Simulation summary

We ran PBE on LiAc2Ir3 (R-3m) and found that its net magnetic moment μ is 0.0 μB/atom.
We ran r2SCAN+rVV10 on PbCl2F2 (I4/mmm, no. 139) and found that its net magnetic moment μ is 0.0 μB/atom.
We ran r2SCAN+rVV10 on BaMg2Pt (Cmcm, no. 63) and found that its net magnetic moment μ is 0.0 μB/atom.
We ran r2SCAN on fluorite-type LuH2 (Fm-3m) and found that its net magnetic moment μ is 0.0 μB/atom.
We ran r2SCAN+rVV10 on BaSrPtTe (F-43m) and found that its net magnetic moment μ is 0.0 μB/atom.
We ran r2SCAN+rVV10 on LuOs2As2 (I4/mmm, no. 139) and found that its net magnetic moment μ is 0.0 μB/atom.
When ErRuSi (P4/nmm, no. 129) is calculated with r2SCAN (remark: 4f moments left out), the net magnetic moment μ is 0.0 μB/atom. Experiment gives ErRuSi (orthorhombic, Pnma) a saturation moment per atom of 2.1 μB (3 K, magnetization).
When ScPdSi (Pnma, no. 62) is calculated with r2SCAN, the net magnetic moment μ is 0.0 μB/atom.